Simulation summary

Calculations on Ag1 In1 Se4 Zn2 (Pm) ((001)-plane biaxial strain: -1.2%) with DFT-LDA yield a longest distance from In to its first shell of neighbours of 2.619 Å and a strain normal to the (001) plane of 1.332 %.
Calculations on MoS2 (R-3m) with r²SCAN+rVV10 yield a volume of 17.9 Å³ per atom. In experiments on MoS2 (R3m), the volume is 17.73 Å³/atom (diffraction).
Calculations on LiInTe2 (R3m) (+1% biaxial strain in the (0001) plane) with DFT (PBEsol) yield a lattice constant a of 4.552 Å, a lattice constant c of 21.52 Å, a density of 4.862 g/cm³, a mean distance to the nearest neighbour of 2.713 Å, a shortest distance from In to its first shell of neighbours of 2.684 Å and a longest distance from In to its first shell of neighbours of 2.904 Å. Measurements on unstrained LiInTe2 (tetragonal, I-42d) find a density of 4.87 g/cm³.
Calculations on Hf3ZrS8 (C2/m) (+1.6% uniaxial strain along [001]) with PET-OMat-S+D3(BJ) (machine-learned potential) yield an energy relative to the unstrained cell of 2.153 meV/atom and a uniaxial stress, positive in tension of 2.034 GPa.
With SevenNet-l3i5 (machine-learned potential), we obtain for Cd2 F6 Sr1 (P-3m1) a bulk modulus of 85 GPa.
Calculations on a free-standing 2D crystal of S6 Ti1 V1 Zr1 with DFT-LDA yield a net moment of 0.11 μB per atom.
Calculations on ThPd (Pnma) (+1.5% biaxial strain in the (001) plane, other dimensions held) with SevenNet-0 (machine-learned potential) yield an energy relative to the unstrained cell of 6.089 meV/atom and a mean in-plane stress, positive in tension of 2.536 GPa.
Calculations on ordered Hf₀.₇₅Zr₀.₂₅N (Imm2) (uniaxially strained by -2% along [010]) with r2SCAN meta-GGA yield a lattice constant a of 3.158 Å, a lattice constant b of 10.64 Å, a lattice constant c of 5.472 Å, a density of 12.32 g/cm³, a mean distance to the nearest neighbour of 2.245 Å and a shortest distance from Hf to its first shell of neighbours of 2.239 Å.
With RPBE, we obtain for Ag3 Cu9 Sn4 (Pm) (uniaxially strained by +4.5% along [001]) (remark: doubtful) an energy relative to the unstrained cell of 6.098 meV/atom.
Calculations on Al1 As4 In4 P1 (Cm) (-3% equibiaxial strain in (010), other strain components zero) with DFT (PBEsol) yield a hole mass (harmonic mean over directions) of 0.092 m_e, an energy relative to the unstrained cell of 22.99 meV/atom and a mean in-plane stress, positive in tension of -4.906 GPa.
Calculations on TiAl3-type TaGa₃ with PET-MAD-S 1.6 (machine-learned potential) yield a volume of 15.4 Å³ per atom. When it is measured, the volume is 16.05 Å³/atom (diffraction).
Calculations on a free-standing 2D crystal of O1 Sn1 (+2.4% uniaxial strain along the shortest lattice vector) with r2SCAN meta-GGA yield a mean electron mass of 0.98 electron masses.
Calculations on Ge3Si3N8 (Cc) (-1% biaxial strain in the (100) plane) with HSE06@PBE yield a computed band gap of 4.63 eV.
Calculations on ordered AlP₀.₅As₀.₅ (F-43m) with RPBE yield a computed band gap of 1.58 eV.
Calculations on C6 Si5 Ta1 (P3m1) ((0001)-plane biaxial strain: +1%) with PET-OMat-S (machine-learned potential) yield a volume of 11.3 Å³ per atom.
With HSE06 hybrid DFT, we obtain for NaAs (P212121) a computed smallest direct gap of 1.262 eV.
With PBE+U, we obtain for Gd2 Ge2 Re3 Si2 (P2₁/c) a largest spin moment on one atom of 6.900 μB.
Calculations on Ru1 Si1 V1 (F-43m) with PET-OMat-S (machine-learned potential) yield an energy of formation of -0.26 eV per atom.
With GW (G₀W₀@PBE), we obtain for Sc2GaAlO6 (P-6m2) (-1.2% biaxial strain in the (0001) plane) a computed smallest direct gap of 5.347 eV.
With MACE-MPA-0 (machine-learned potential), we obtain for ZrTi3Si3Ge (Pm) a volume of 15.9 Å³ per atom.
Calculations on Al1 B5 N3 P3 (Cm) ((001)-plane biaxial strain: -0.8%) with GFN1-xTB (tight binding) (remark: doubtful) yield a hole mass (harmonic mean over directions) of 0.498 m_e.
With DFT (PBE), we obtain for NdMn2B2 (Fddd) a volume of 13.5 Å³ per atom.
With GW (G₀W₀@LDA), we obtain for zincblende GaN (F-43m) (uniaxially strained by +0.75% along [111]) a computed smallest direct gap of 2.703 eV. In experiments on unstrained GaN (zincblende, F-43m), the band gap is 3.3 eV (0 K).
Calculations on hexagonal diamond Si (P6₃/mmc) (uniaxially strained by +1.2% along [1-100]) with DFT (PBE) yield a computed band gap of 0.34 eV. As measured, unstrained Si (4-layer polytype, P63/mmc) has a band gap of 1.2 eV (optical transmission).
Calculations on Cl4 Hf1 (P2/c) (under uniaxial strain of +1% in the [001] direction, other dimensions fixed) with PET-OMAD-S+D3(BJ) (machine-learned potential) yield an energy relative to the unstrained cell of 0.335 meV/atom and a uniaxial stress, positive in tension of 0.413 GPa.
Calculations on sidorenkite (Na₃MnCPO₇) (under uniaxial strain of +2% in the [001] direction, other dimensions fixed) with DFT (PBEsol) yield a mean distance to the nearest neighbour of 1.701 Å, a shortest distance from P to its first shell of neighbours of 1.550 Å and a longest distance from P to its first shell of neighbours of 1.563 Å.
With vdW-DF-cx, we obtain for Sr2FeMoO6 (Fm-3m) (at 2 GPa) a density of states within about 0.2 eV of the Fermi level of 0.179 states/eV per atom, a spin polarisation near the Fermi level of -82.53 % and a largest spin moment on one atom of 3.706 μB.
Calculations on C1 N1 Zr2 (Pnnm) with DFT-LDA yield a density of states within about 0.4 eV of the Fermi level of 0.344 states/eV per atom.
Calculations on a free-standing 2D crystal of ordered GaSe₀.₂₅S₀.₇₅ (+1.6% in-plane uniaxial strain perpendicular to the shortest lattice vector, other dimensions fixed) with DFT-LDA (remark: doubtful) yield a hole mass (harmonic mean over directions) of 3.052 m_e.
With MACE-MPA-0 (machine-learned potential), we obtain for 14H-SiC (P3m1) ((0001)-plane biaxial strain: +0.8%) a volume of 10.7 Å³ per atom. Experimentally, unstrained SiC (P3m1) has a volume of 10.35 Å³/atom (diffraction).
Calculations on BiAsO4 (I41/a) (-2% biaxial strain in the (001) plane) with AM05 yield a computed band gap of 2.71 eV.
With DFT-LDA, we obtain for Na3 P1 S4 (P-42₁c) a lowest optical phonon at the zone centre (negative if imaginary) of 19.36 cm⁻¹ and a mean electronic relative permittivity of 4.558.